{"compound": "GaSe", "space_group": "C2/m", "method": "HSE06+D3(BJ)", "cell volume per atom [Å³/atom]": 23.6, "measured": "GaSe (P63/mmc): volume 24.24 Å³/atom (diffraction)"}
{"compound": "tetragonal CdSnAs2", "space_group": "P-4m2", "system": "-1.2% equibiaxial strain in (001)", "method": "r²SCAN", "remark": "without LO-TO splitting", "top zone-centre optical mode [cm^-1]": 230}